Computed values

We ran MACE-MPA-0 (machine-learned potential) on ordered Mg₀.₂Zn₀.₈S (I4̄) and found that its elastic stiffness coefficient c44 is 40.88 GPa, its VRH Poisson's ratio is 0.322, its isotropic aggregate VP is 5.400 km/s, its vt (polycrystal) is 2.767 km/s and its θD from the mean sound velocity is 335.8 K.
When zircon-type yttrium(III) phosphate is calculated with DFT-PBE, the elastic stiffness coefficient c44 is 70.37 GPa, the ω_max(Γ) of the simulation cell is 1007 cm⁻¹, the VRH Poisson's ratio is 0.300, the isotropic aggregate VP is 7.160 km/s, the vt (polycrystal) is 3.825 km/s and the θD from the mean sound velocity is 552.0 K.
We ran DFT-PBEsol on Ta₂LiNaO₆ (R3) and found that its elastic stiffness coefficient c44 is 21.86 GPa, its ω_max(Γ) of the simulation cell is 783.5 cm⁻¹, its VRH Poisson's ratio is 0.303, its isotropic aggregate VP is 4.488 km/s, its vt (polycrystal) is 2.388 km/s and its θD from the mean sound velocity is 347.1 K.
When Cd₂AsI (P3m1) is calculated with DFT (LDA) (remark: doubtful), the elastic stiffness coefficient c44 is 2.99 GPa and the VRH Poisson's ratio is 0.404.
We ran DFT (LDA) on LiFeSSe (P3m1) and found that its elastic stiffness coefficient c44 is -11.02 GPa.
When tungsten diphosphide (WP₂) (P6̄m2) is calculated with DFT-PBEsol, the elastic stiffness coefficient c44 is 85.20 GPa, the VRH Poisson's ratio is 0.276, the isotropic aggregate VP is 5.699 km/s, the vt (polycrystal) is 3.168 km/s and the θD from the mean sound velocity is 415.4 K. As measured, WP2 (orthorhombic Cmc2_1, Cmc21) has a Debye temperature of 564 K (single crystal, calorimetric, heat capacity).
We ran PET-OMat-S (machine-learned potential) on Ti₅C₂N₃ (I4/mmm) and found that its elastic stiffness coefficient c44 is 173.2 GPa.
When AlCrTaC (P3̄m1) is calculated with PET-OMat-S (machine-learned potential), the elastic stiffness coefficient c44 is 129.7 GPa and the VRH Poisson's ratio is 0.230.
When Al₂Ga₃NP₄ (R3m) is calculated with PET-OMat-S (machine-learned potential), the elastic stiffness coefficient c44 is 42.65 GPa.
We ran SevenNet-0 (machine-learned potential) on TaAsO₅ (P4/nmm) and found that its elastic stiffness coefficient c44 is 46.83 GPa and its ω_max(Γ) of the simulation cell is 962.8 cm⁻¹.
When InAg₂N₂I (I4̄m2) is calculated with PET-OMAD-S (machine-learned potential), the elastic stiffness coefficient c44 is 15.14 GPa.
When AlInO₃ (R3c) is calculated with SevenNet-0+D3(BJ) (machine-learned potential), the elastic stiffness coefficient c44 is 79.36 GPa, the ω_max(Γ) of the simulation cell is 669.8 cm⁻¹, the VRH Poisson's ratio is 0.281, the isotropic aggregate VP is 6.843 km/s, the vt (polycrystal) is 3.774 km/s and the θD from the mean sound velocity is 575.0 K.
When VMnCrAlO6 (R3) is calculated with PET-OMat-S (machine-learned potential), the elastic stiffness coefficient c44 is 74.49 GPa and the ω_max(Γ) of the simulation cell is 666.7 cm⁻¹.
We ran MACE-MPA-0 (machine-learned potential) on Co2PdNi (R-3m) and found that its elastic stiffness coefficient c44 is 62.87 GPa, its VRH Poisson's ratio is 0.318, its isotropic aggregate VP is 5.487 km/s, its vt (polycrystal) is 2.836 km/s and its θD from the mean sound velocity is 409.7 K.
When W₂MoN₃ (R32) is calculated with PET-MAD-S 1.6 (machine-learned potential), the elastic stiffness coefficient c44 is 94.05 GPa and the VRH Poisson's ratio is 0.325.
We ran MACE-MPA-0 (machine-learned potential) on BiCuO₃ (R3̄c) and found that its elastic stiffness coefficient c44 is 43.49 GPa, its ω_max(Γ) of the simulation cell is 479.4 cm⁻¹, its VRH Poisson's ratio is 0.313, its isotropic aggregate VP is 4.072 km/s, its vt (polycrystal) is 2.126 km/s and its θD from the mean sound velocity is 291.6 K.
We ran DFT-PBEsol on HgZnSeTe (P3m1) (remark: doubtful) and found that its elastic stiffness coefficient c44 is 14.75 GPa, its VRH Poisson's ratio is 0.349, its isotropic aggregate VP is 3.260 km/s, its vt (polycrystal) is 1.568 km/s and its θD from the mean sound velocity is 172.3 K.
When Hf3C2N (I4/mmm) is calculated with MACE-MPA-0 (machine-learned potential), the elastic stiffness coefficient c44 is 194.2 GPa.
We ran PET-OMAD-S+D3(BJ) (machine-learned potential) on InGaSSe (R3m) and found that its elastic stiffness coefficient c44 is 6.32 GPa and its VRH Poisson's ratio is 0.332.
We ran PET-OMat-S (machine-learned potential) on ZrTi₂CN₂ (P3m1) and found that its elastic stiffness coefficient c44 is 166.6 GPa, its VRH Poisson's ratio is 0.241, its isotropic aggregate VP is 8.823 km/s, its vt (polycrystal) is 5.156 km/s and its θD from the mean sound velocity is 772.1 K.
When VMg₂Br₆ (P3̄1m) is calculated with MACE-MPA-0+D3(BJ) (machine-learned potential), the elastic stiffness coefficient c44 is 29.68 GPa and the VRH Poisson's ratio is 0.253.
When scandium orthotantalate (ScTaO₄) (I4₁md) is calculated with MACE-MPA-0 (machine-learned potential), the elastic stiffness coefficient c44 is 89.74 GPa.
When ordered GaP₀.₂As₀.₈ (R3m) is calculated with PET-MAD-S 1.6 (machine-learned potential), the elastic stiffness coefficient c44 is 36.97 GPa, the VRH Poisson's ratio is 0.236, the empirical Vickers hardness estimate is 6.339 GPa, the isotropic aggregate VP is 4.900 km/s, the vt (polycrystal) is 2.880 km/s and the θD from the mean sound velocity is 337.7 K.
We ran EAM (force field) on FeCoPd (I4mm) and found that its elastic stiffness coefficient c44 is 94.87 GPa.